First-principles data

DFT (PBEsol) gives LiVOsSn [F-43m, #216] a shear modulus (VRH average) of 60.61 GPa, a VRH Young's modulus of 163.2 GPa, an elastic stiffness constant C11 of 237.9 GPa, an elastic stiffness constant C12 of 146.3 GPa, an elastic stiffness constant C44 of 73.10 GPa and a Poisson's ratio (Hill) of 0.346.
PET-OMat-S (machine-learned potential) gives Ti3Pt2Al [P4/mmm, #123] a shear modulus (VRH average) of 76.21 GPa, a VRH Young's modulus of 195.9 GPa, an elastic stiffness constant C11 of 255.9 GPa, an elastic stiffness constant C12 of 93.70 GPa, an elastic stiffness constant C13 of 112.2 GPa and an elastic stiffness constant C33 of 223.0 GPa.
r2SCAN+D3(BJ) gives Sn3S5Te [P31m] a shear modulus (VRH average) of 19.97 GPa, a VRH Young's modulus of 49.57 GPa and a Poisson's ratio (Hill) of 0.241.
PET-OMat-S (machine-learned potential) predicts that CSi13 [R3m, #160] has a shear modulus (VRH average) of 59.69 GPa, a VRH Young's modulus of 146.9 GPa, an elastic stiffness constant C11 of 166.2 GPa, an elastic stiffness constant C12 of 51.76 GPa, an elastic stiffness constant C13 of 44.59 GPa and an elastic stiffness constant C33 of 205.7 GPa.
PET-OMat-S (machine-learned potential) gives Zn3InAlS6 [R3, #146] a shear modulus (VRH average) of 25.06 GPa, a VRH Young's modulus of 62.93 GPa, an elastic stiffness constant C11 of 73.89 GPa, an elastic stiffness constant C12 of 28.90 GPa, an elastic stiffness constant C13 of 20.50 GPa and an elastic stiffness constant C33 of 99.95 GPa.
MACE-MPA-0 (machine-learned potential) gives CdHg2ZnTeS3 [Amm2, #38] a shear modulus (VRH average) of 14.84 GPa, a VRH Young's modulus of 40.11 GPa, a highest phonon frequency at q = 0 for the cell used in the calculation of 247.8 1/cm, a ΔE_mix vs. Amm2 CdHg2ZnTe4 and Amm2 CdHg2ZnS4 of 14.77 meV/atom, a Poisson's ratio (Hill) of 0.352 and a longitudinal sound speed in the polycrystalline material of 3.270 km/s.
PET-MAD-S 1.6 (machine-learned potential) predicts that Ti4SeS [P-6m2, #187] has a shear modulus (VRH average) of 71.54 GPa, a VRH Young's modulus of 179.5 GPa, an elastic stiffness constant C11 of 192.1 GPa, an elastic stiffness constant C12 of 71.25 GPa, an elastic stiffness constant C13 of 81.14 GPa and an elastic stiffness constant C33 of 257.3 GPa.
PET-OMat-S (machine-learned potential) predicts that AgAlSn [F-43m, #216] has a shear modulus (VRH average) of 8.11 GPa, a VRH Young's modulus of 23.33 GPa, an elastic stiffness constant C11 of 72.05 GPa, an elastic stiffness constant C12 of 59.47 GPa, an elastic stiffness constant C44 of 9.61 GPa and a Poisson's ratio (Hill) of 0.439.
PET-OMat-S (machine-learned potential) predicts that HgAlPSe [R3m, #160] has a shear modulus (VRH average) of 27.73 GPa, a VRH Young's modulus of 72.01 GPa, an elastic stiffness constant C11 of 96.09 GPa, an elastic stiffness constant C12 of 36.65 GPa, an elastic stiffness constant C13 of 35.00 GPa and an elastic stiffness constant C33 of 136.2 GPa.
MACE-MPA-0 (machine-learned potential) gives La3YS6 [P3m1, #156] a shear modulus (VRH average) of 16.78 GPa, a VRH Young's modulus of 46.07 GPa, an elastic stiffness constant C11 of 94.85 GPa, an elastic stiffness constant C12 of 62.65 GPa, an elastic stiffness constant C13 of 50.89 GPa and an elastic stiffness constant C33 of 58.50 GPa.
SevenNet-0 (machine-learned potential) gives CaY2Cu [P4/mmm, #123] a shear modulus (VRH average) of 11.68 GPa, a VRH Young's modulus of 31.87 GPa, an elastic stiffness constant C11 of 63.50 GPa, an elastic stiffness constant C12 of 25.81 GPa, an elastic stiffness constant C13 of 30.04 GPa and an elastic stiffness constant C33 of 54.01 GPa.
DFT-LDA gives 2H-ZnSe a shear modulus (VRH average) of 30.09 GPa, a VRH Young's modulus of 79.12 GPa, an elastic stiffness constant C11 of 113.8 GPa, an elastic stiffness constant C12 of 55.36 GPa and an elastic stiffness constant C13 of 41.77 GPa. Measurements on ZnSe (F-43m) find a shear modulus of 28.9 GPa (polycrystal, ultrasonic pulse-echo overlap). Measurements on ZnSe (cubic, F-43m) find a Young's modulus of 67.2 GPa.
DFT (PBEsol) predicts that BaCaGe4Se10 [P1] has a shear modulus (VRH average) of 13.68 GPa, a VRH Young's modulus of 35.57 GPa, a Poisson's ratio (Hill) of 0.300, a longitudinal sound speed in the polycrystalline material of 3.128 km/s and an isotropic aggregate VS of 1.672 km/s.
MACE-MPA-0 (machine-learned potential) gives Zr2CuAs4 [P-4m2, #115] a shear modulus (VRH average) of 58.64 GPa, a VRH Young's modulus of 151.2 GPa, an elastic stiffness constant C11 of 214.3 GPa, an elastic stiffness constant C12 of 85.90 GPa, an elastic stiffness constant C13 of 91.28 GPa and an elastic stiffness constant C33 of 135.9 GPa.
MACE-MPA-0 (machine-learned potential) predicts that MgLaLuSiO6 [R3, #146] has a shear modulus (VRH average) of 84.75 GPa, a VRH Young's modulus of 211.9 GPa, a highest phonon frequency at q = 0 for the cell used in the calculation of 694.1 1/cm, a ΔE_mix vs. R-3 MgLa2SiO6 and R-3 MgLu2SiO6 of 21.59 meV/atom, a Poisson's ratio (Hill) of 0.250 and a longitudinal sound speed in the polycrystalline material of 6.029 km/s.
PET-OMAD-S (machine-learned potential) gives Mg2PdSi2 [P4/mbm, #127] a shear modulus (VRH average) of 42.20 GPa, a VRH Young's modulus of 110.0 GPa, an elastic stiffness constant C11 of 204.5 GPa, an elastic stiffness constant C12 of 72.65 GPa, an elastic stiffness constant C13 of 44.59 GPa and an elastic stiffness constant C33 of 132.1 GPa.
SevenNet-l3i5 (machine-learned potential) gives MgZr4Zn [P4/mmm, #123] a shear modulus (VRH average) of 24.06 GPa, a VRH Young's modulus of 65.37 GPa, an elastic stiffness constant C11 of 97.57 GPa, an elastic stiffness constant C12 of 63.90 GPa, an elastic stiffness constant C13 of 70.10 GPa and an elastic stiffness constant C33 of 89.30 GPa.
DFT (PBEsol) predicts that LiNbF6 [C2/m, #12] has a shear modulus (VRH average) of 12.41 GPa, a VRH Young's modulus of 26.62 GPa, a Poisson's ratio (Hill) of 0.073, a longitudinal sound speed in the polycrystalline material of 3.013 km/s and an isotropic aggregate VS of 2.046 km/s.
HSE06 hybrid DFT gives GdOH [P4/nmm] a shear modulus (VRH average) of 90.87 GPa, a VRH Young's modulus of 223.6 GPa, an elastic stiffness constant C11 of 300.5 GPa, an elastic stiffness constant C12 of 52.03 GPa, an elastic stiffness constant C13 of 77.71 GPa and an elastic stiffness constant C33 of 231.8 GPa.
PET-OMat-S (machine-learned potential) gives Sr2Pd2Mn2SiGe3 [C2, #5] a shear modulus (VRH average) of 48.38 GPa, a VRH Young's modulus of 122.5 GPa, a highest phonon frequency at q = 0 for the cell used in the calculation of 350.6 1/cm, a ΔE_mix vs. I-4m2 SrPdMnGe2 and I-4m2 SrPdMnSi2 of 0.257 meV/atom, a Poisson's ratio (Hill) of 0.266 and a longitudinal sound speed in the polycrystalline material of 4.801 km/s.
PET-OMAD-S (machine-learned potential) predicts that TaWN [P4/nmm, #129] has a shear modulus (VRH average) of 162.5 GPa, a VRH Young's modulus of 417.1 GPa, an elastic stiffness constant C11 of 487.1 GPa, an elastic stiffness constant C12 of 295.0 GPa, an elastic stiffness constant C13 of 190.3 GPa and an elastic stiffness constant C33 of 561.9 GPa.
MACE-MPA-0 (machine-learned potential) predicts that Cs2CdZrO4 [I-4, #82] has a shear modulus (VRH average) of 8.34 GPa, a VRH Young's modulus of 22.94 GPa, an elastic stiffness constant C11 of 60.10 GPa, an elastic stiffness constant C12 of 20.55 GPa, an elastic stiffness constant C13 of 27.02 GPa and an elastic stiffness constant C33 of 28.58 GPa.
PET-OMAD-S (machine-learned potential) gives Hg3S2Te [Imm2] a shear modulus (VRH average) of 13.48 GPa, a VRH Young's modulus of 37.12 GPa, a Poisson's ratio (Hill) of 0.377, a longitudinal sound speed in the polycrystalline material of 2.959 km/s, an isotropic aggregate VS of 1.314 km/s and a Debye temperature from elastic wave velocities of 145.2 K.
MACE-MPA-0 (machine-learned potential) predicts that Ag4Al4S5O3 [P1] has a shear modulus (VRH average) of 17.52 GPa, a VRH Young's modulus of 46.91 GPa, a highest phonon frequency at q = 0 for the cell used in the calculation of 825.7 1/cm, a ΔE_mix vs. Pna21 AgAlO2 and Pna21 AgAlS2 of 22.69 meV/atom, a Poisson's ratio (Hill) of 0.339 and a longitudinal sound speed in the polycrystalline material of 4.174 km/s.
SevenNet-l3i5+D3(BJ) (machine-learned potential) predicts that NbOFBr2 [C2] has a shear modulus (VRH average) of 7.59 GPa, a VRH Young's modulus of 19.74 GPa and a Poisson's ratio (Hill) of 0.300.
DFT (PBEsol) predicts that SnCdS2 [P-3m1, #164] has a shear modulus (VRH average) of 26.44 GPa, a VRH Young's modulus of 70.41 GPa, an elastic stiffness constant C11 of 97.86 GPa, an elastic stiffness constant C12 of 48.05 GPa, an elastic stiffness constant C13 of 50.80 GPa and an elastic stiffness constant C33 of 140.7 GPa.
DFT (PBEsol) gives CdSiP2 [I-42d] a shear modulus (VRH average) of 40.40 GPa, a VRH Young's modulus of 104.2 GPa, an elastic stiffness constant C11 of 123.7 GPa, an elastic stiffness constant C12 of 61.02 GPa, an elastic stiffness constant C13 of 66.75 GPa and an elastic stiffness constant C33 of 108.5 GPa.
DFT (PBEsol) predicts that MgHg3SeTe3 [R3m] has a shear modulus (VRH average) of 12.64 GPa, a VRH Young's modulus of 34.44 GPa, an elastic stiffness constant C11 of 63.73 GPa, an elastic stiffness constant C12 of 34.12 GPa, an elastic stiffness constant C13 of 28.64 GPa and an elastic stiffness constant C33 of 65.78 GPa.
SevenNet-l3i5 (machine-learned potential) predicts that CaAl2Te4 [P4/nbm] has a shear modulus (VRH average) of 12.16 GPa, a VRH Young's modulus of 31.60 GPa, an elastic stiffness constant C11 of 31.19 GPa, an elastic stiffness constant C12 of 23.78 GPa, an elastic stiffness constant C13 of 15.33 GPa and an elastic stiffness constant C33 of 73.71 GPa.
HISS predicts that Pb3HgS4 [P4/mmm, #123] has a shear modulus (VRH average) of 29.62 GPa, a VRH Young's modulus of 75.82 GPa, an elastic stiffness constant C11 of 91.33 GPa, an elastic stiffness constant C12 of 47.89 GPa, an elastic stiffness constant C13 of 26.23 GPa and an elastic stiffness constant C33 of 135.2 GPa.
PET-OMAD-S (machine-learned potential) gives Hf2N2Se [P6_3/mmc, #194] a shear modulus (VRH average) of 80.17 GPa, a VRH Young's modulus of 206.7 GPa, an elastic stiffness constant C11 of 279.9 GPa, an elastic stiffness constant C12 of 138.4 GPa, an elastic stiffness constant C13 of 91.88 GPa and an elastic stiffness constant C33 of 271.9 GPa.
PET-MAD-S 1.6+D3(BJ) (machine-learned potential) gives Sc2AsPSe8 [P1, #1] a shear modulus (VRH average) of 16.76 GPa, a VRH Young's modulus of 42.76 GPa and a Poisson's ratio (Hill) of 0.276.